Within DFT-r2SCAN, Ca3Zn3In (C2/m) is found to have a volume of 25.4 Å³/atom. CuCo5Te8 (F-43m) was studied in DFT-r2SCAN, where its volume equals 21.9 Å³/atom. Sc2FeCu (P4/mmm) was studied in DFT-r2SCAN, where its volume equals 16.8 Å³/atom. In the lab, KNdP4O12 (P21) shows a volume of 13.72 Å³/atom (diffraction). Within DFT-r2SCAN, KNdP4O12 (potassium neodymium tetraphosphate) (P21) is found to have a volume of 13.8 Å³/atom. Within DFT-r2SCAN, USc2NbC4 (P2/m) is found to have a volume of 12.9 Å³/atom. RbNaHg2Br6 (R-3) was studied in r2SCAN+rVV10, where its volume equals 35.7 Å³/atom. La2Fe6Co6P7 (P-6) was studied in DFT-r2SCAN, where its volume equals 12.7 Å³/atom. Ni6In2C (Fm-3m) was studied in DFT-r2SCAN, where its volume equals 11.8 Å³/atom.